{"formula": "C4O2S4", "sg": "P21/c", "case": "at 0.5 GPa", "xc": "r²SCAN+D3(BJ)", "mean atomic volume [Å^3/atom]": 16.0, "experiment": "C4O2S4 (P21/c) at ambient pressure: volume = 17.27 Å³/atom (293 K, diffraction)"}
{"formula": "TiCo4Ni intermetallic", "sg": "F-43m, No. 216", "xc": "rev-vdW-DF2", "mean atomic volume [Å^3/atom]": 11.6}
{"formula": "titanium aluminum gallium nitride Ti6AlGa2N3", "sg": "C2/m, No. 12", "xc": "PBEsol", "mean atomic volume [Å^3/atom]": 12.8}
{"formula": "barium lead silver oxide BaPb2Ag3O6", "sg": "C2/m, No. 12", "xc": "LDA", "mean atomic volume [Å^3/atom]": 15.0}
{"formula": "bridgmanite (MgSiO3)", "sg": "Pnma", "xc": "PBEsol", "mean atomic volume [Å^3/atom]": 8.2, "experiment": "volume = 8.13 Å³/atom (diffraction)"}
{"formula": "Zr3Ni2Si3Ge", "sg": "Cm, No. 8", "xc": "HSE06", "mean atomic volume [Å^3/atom]": 15.5}
{"formula": "SrCaIrPtSn4", "sg": "Amm2, No. 38", "case": "biaxially strained by -0.5% in the (001) plane", "xc": "PET-OMat-S (machine-learned potential)", "mean atomic volume [Å^3/atom]": 24.2}
{"formula": "NiAl3 intermetallic", "sg": "P63/mmc, No. 194", "xc": "HSE03", "mean atomic volume [Å^3/atom]": 14.2}